DFT results

We ran HSE06@PBE on cubic perovskite lead hafnate and found that its computed bandgap is 3.53 eV. Measurements on PbHfO3 (perovskite, Pbam) find a band gap of 3.4 eV (optical measurement).
When Ta4VN5 (I4/m) is calculated with SevenNet-l3i5 (machine-learned potential), the elastic stiffness constant C44 is 53.30 GPa, the Poisson's ratio (Voigt–Reuss–Hill average) is 0.400, the polycrystalline longitudinal sound velocity is 5.637 km/s, the S-wave velocity of the polycrystalline material is 2.301 km/s and the Debye temperature ΘD from the average sound velocity is 353.7 K.
We ran PET-OMat-S (machine-learned potential) on orthorhombic Y2ScNb (Pmm2) and found that its E_f is 0.26 eV/atom.
We ran LDA on tetragonal Hf2HF (P-4m2) (under 6 GPa pressure) and found that its density of states within about 0.2 eV of the Fermi energy is 0.433 states/eV per atom and its average electron speed at the Fermi level is 3.658 10⁵ m/s.